First-principles data

Calculations on AgInS2 in Pna21 with r²SCAN yield a theoretical minimum direct band gap of 0.97 eV. In experiments on it, the band gap is 2.01 eV (10 K, photoluminescence).
Calculations on MoYO₃ in Pnma with r²SCANh yield a theoretical minimum direct band gap of 2.53 eV and a calculated density of 6.38 g/cc.